| Compound | Symmetry | Case | Method | Remark | Result | experiment |
|---|---|---|---|---|---|---|
| D03 Cu3Al | - | aluminum-site bismuth, 1 in 8 | GGA-PBEsol | - | density of states within about 0.4 eV of the Fermi level 0.278 states/eV per atom | - |
| AuCuSi | F-43m | - | GGA-PBEsol | - | bulk modulus 139 GPa | - |
| YMnSiN | - | (100)-oriented slab, thickness: approx. 7 Å, indexing: ordered cell | HSE | - | density of states within about 0.2 eV of the Fermi level 0.208 states/eV per atom; spin polarisation near the Fermi level -44.62 %; largest spin moment on one atom 3.656 μB | - |
| Sc2ZrS3 | P63/mmc | Mo substituting for Zr, 1 in 6 | HSE | - | substitution energy 3.05 eV | - |
| CoGaB2O6 | R-3 | Sn replacing Ga (SnGa), on 1 of 4 sublattice sites | GGA-PBEsol | doubtful: the cells may be in different spin or electronic states, so their differences needn't come from the stated change | lattice constant a 4.621 Å; lattice constant c 14.37 Å; change in volume per atom 8.341 % | - |
| titanium(I) fluoride | - | atomically thin sheet | GGA-PBEsol | - | density of states within about 0.4 eV of the Fermi level 0.396 states/eV per atom | - |
| La2Ni2GeAs | P-6m2 | Al replacing Ge (AlGe), on 1 of 4 sublattice sites | r²SCAN | - | density of states within about 0.4 eV of the Fermi level 0.674 states/eV per atom | - |
| ZnMoF6 | C2/m | atomically thin sheet, layer number N = 1 | r2SCAN+rVV10 | - | ionization potential 6.58 eV | - |
| double perovskite Ca2AlTaO6 | - | (010) face, 8.1 Å thick | HSE | - | ionization potential 6.86 eV | - |
| Ti2Co4Al3 | P-3m1 | neutral Co vacancy defect (VCo) (8-fold site), supercell of 36 atoms | r²SCAN | - | mean outward shift of the defect site's first shell of neighbours -0.063 Å; largest shift of a host atom 0.154 Å | - |
| Tl5F3Br2 | C2/m | - | GGA-PBEsol | - | bulk modulus 14 GPa | - |
| CaCuPtO4 | Imma | neutral Pt vacancy defect (VPt), supercell of 28 atoms | r²SCAN | doubtful: the moment doesn't fit the electron count, so bands are partly filled on this k-mesh | net spin moment of the cell 1.333 μB; largest spin moment on one atom 0.195 μB | - |
| ordered InAs0.5Sb0.5 | P4/nmm | (101) face, 8.5 Å thick | TASK | - | computed band gap 0.00 eV | InAs0.5Sb0.5 (alloy, zinc blende, F-43m): band gap 0.11 eV (film, 5 K, magneto-infrared transmission) |
| ilmenite-type ZnSnO3 | R-3 | Rh substituting for Zn, 1 in 8 | r²SCAN | doubtful: a missing or small moment may come from starting with too little spin, or none | mean distance from the doped site to its 6 nearest neighbours 2.106 Å | - |
| Ta8Zn | I4/mmm | neutral Ta vacancy defect (VTa) (next to 12 Ta and 2 Zn), Zn-rich limit, 27-atom supercell | SOGGA | doubtful: it includes the strain energy of another functional's geometry | formation energy 3.48 eV | - |
| SrPtCuAl5 | Imm2 | - | SevenNet-0 (machine-learned potential) | - | volume 18.5 Å³ per atom | - |